How well do first-principles methods describe LuRu4B4 (I41/acd)?

Density. Calculations give 10.08 g/cm³ with r2SCAN. Measurements give 10.03 g/cm³ (measured density).

Volume. Calculations give 11.39 Å³/atom with r2SCAN. Experiment gives 11.43 Å³/atom (diffraction).

Band gap. Calculations give 0.00 eV with r2SCAN. Experiment gives 0 eV (a metal, no gap).